First-principles data

According to TPSS, tetragonal ordered Ba₀.₂₅Ca₀.₇₅HN [I4mm] has a formation energy of -0.7 eV per atom.
At the r2SCAN+D3(BJ) level, monoclinic ReMoTiS₆ [Cm] (at p = 3 GPa) shows a density of states within about 0.2 eV of the Fermi level of 0.174 states/eV per atom.
At the r²SCAN level, orthorhombic InAg₃ [Pmm2] (remark: doubtful: the cells may differ in a second way, such as a distortion that only some of them made, so their differences needn't come from the stated change) shows a phonon-limited resistivity at 300 K of 6 μΩ cm.
At the r2SCAN+D3(BJ) level, α-As2Te3 [C2/m] (+2% biaxial strain in the (001) plane) shows an energy relative to the unstrained cell of 4.056 meV/atom and a mean in-plane stress, positive in tension of 1.076 GPa.
At the LDA level, tetragonal TiHfN₂S [I4mm] (-1% isotropic strain within the (001) plane) shows a volume of 17 Å³ per atom.
According to optB88-vdW, tetragonal ZnSiSb₂ [I4̄2d] has a volume of 28 Å³ per atom.
Experimentally, LaSi2 (I41/amd) has a band gap of 0 eV (a metal, no gap). According to HSE06, α-ThSi2-type LaSi2 [I41/amd] has a calculated band gap of 0.0 eV.
According to r2SCAN+rVV10, orthorhombic Co₃Nb [Fmmm] has a density of states within about 0.4 eV of the Fermi level of 0.862 states/eV per atom, a spin polarisation near the Fermi level of -62.01 % and a largest spin moment on one atom of 1.263 μB.
At the v2-sregTM level, trigonal W₂InYO₈ [P3̄m1] (remark: doubtful) shows an electron effective mass of 1.25 electron masses.
According to r²SCAN, cubic In₂Rh [Fm3̄m] (keeping the AuIn₂ lattice) has a calculated band gap of 0.0 eV.
At the LDA level, orthorhombic PtIrPr [Imma] shows a magnetic moment of 0.7 μB per atom.
At the AM05 level, cubic InPdTiLi [F4̄3m] shows a formation energy of -0.5 eV per atom.
Experimentally, WC (P-6m2) has a volume of 10.38 Å³/atom (diffraction). According to SCAN, WC [Fm-3m] has a volume of 10 Å³ per atom.
According to HSE06, orthorhombic Pb₂ZnS₃ [Immm] has a calculated smallest direct gap of 1.677 eV.
According to HSE06, rhombohedral Pd₂LaSb [R3̄m] has a calculated band gap of 0.0 eV.
According to r²SCAN, orthorhombic Ga₂BiLaO₆ [Imm2] (keeping the LaBiAl₂O₆ lattice) has a lowest optical phonon at the zone centre (negative if imaginary) of 41.78 cm⁻¹, a mean electronic relative permittivity of 5.349 and a long-wavelength refractive index (mean over directions) of 2.313.
At the PBEsol level, HgSnCl6 [R-3] shows a volume of 25 Å³ per atom.
According to PBEsol, VTa2B2 [P4/mbm] has a phonon-limited resistivity at 300 K of 9 μΩ cm.
At the r²SCAN level, cubic Sn₄Cr [Im3̄m] (keeping the CrAl₄ lattice) shows a density of states within about 0.2 eV of the Fermi level of 0.385 states/eV per atom, a spin polarisation near the Fermi level of 23.56 % and a largest spin moment on one atom of 1.875 μB.
At the PBEsol level, Na2CdSiSe2Te2 [C2] shows a density of 4.551 g/cm³, a mean distance to the nearest neighbour of 2.552 Å, a lattice constant a of 13.64 Å, a lattice constant b of 5.265 Å, a lattice constant c of 6.220 Å and a β of the conventional cell of 101.5 °.
At the rigid-ion Morse (force field) level, tetragonal CoMgO₂ [P4/mmm] (remark: not the ground state; without LO-TO splitting) shows a highest zone-center phonon of 641 cm⁻¹.
According to LDA, CaIn3 [Pm-3m] has a volume of 24 Å³ per atom.
According to PBEsol, foordite (tin niobate) (-3% isotropic strain within the (001) plane) has an energy relative to the unstrained cell of 16.28 meV/atom and a mean in-plane stress, positive in tension of -6.965 GPa.
According to PBEsol, CsZnSb [P63/mmc] has a formation energy of -0.4 eV per atom.
At the PBEsol level, Ba2CoGa [R3m] (+1% uniaxial strain along [11-20]) (remark: doubtful) shows a mean Fermi velocity of 2.077 10⁵ m/s.
According to PBEsol+U, cubic perovskite MoBaO₃ (remark: without LO-TO splitting) has a highest zone-center phonon of 562 cm⁻¹.
According to r²SCAN, orthorhombic perovskite bismuth indate [Pna2₁] (remark: without LO-TO splitting) has a highest zone-center phonon of 595 cm⁻¹.
According to HSE12s, orthorhombic InAl₂Y₆Ag₃ [Immm] (keeping the Mg₃Y₆Al₂In lattice) has a density of states within about 0.4 eV of the Fermi level of 0.523 states/eV per atom.
According to PET-OMat-S (machine-learned potential), tetragonal AgKH₃ [I4/mmm] has a formation energy of 0.0 eV per atom.
At the PBEsol level, orthorhombic AlMoB₄ [Immm] shows a bulk modulus of 255 GPa.
At the HSE12s level, trigonal AlGa₂As₃ [P3m1] (at p = 4 GPa) shows a calculated band gap of 1.9 eV.
According to r²SCAN, cubic BiSnIn [F4̄3m] has a volume of 34 Å³ per atom.